Simulation summary

NaLiSrSiO₄ (I4̄), (001) in-plane biaxial strain of -3%, no out-of-plane cell relaxation
functional: PBEsol
wavenumber of the lowest-lying optical phonon at the Brillouin zone centre (negative if imaginary): 169.3 1/cm
ε_∞ (isotropic average): 3.052
direction-averaged n(0): 1.747
double refraction (n_e − n_o): 0.024

ilmenite-type ZnSnO₃, ε_[0001] = +3.6%, uniaxial
functional: PET-MAD-S 1.6 (machine-learned potential)
remark: without LO-TO splitting
top zone-centre optical mode: 617 1/cm

ordered AlP₀.₂₅As₀.₇₅ (I4̄2m)
functional: GFN1-xTB (tight binding)
Voigt–Reuss–Hill shear modulus: 30.70 GPa
Hill Young's modulus E_H: 80.10 GPa
second-order elastic constant C11: 94.58 GPa
second-order elastic constant C12: 55.12 GPa
second-order elastic constant C13: 55.43 GPa
second-order elastic constant C33: 93.58 GPa

YAlO₃ (R32)
functional: PBEsol
average volume per atom: 11.3 Å³ per atom
expt.: YAlO3 (P63/mmc): volume = 12.34 Å³/atom (diffraction)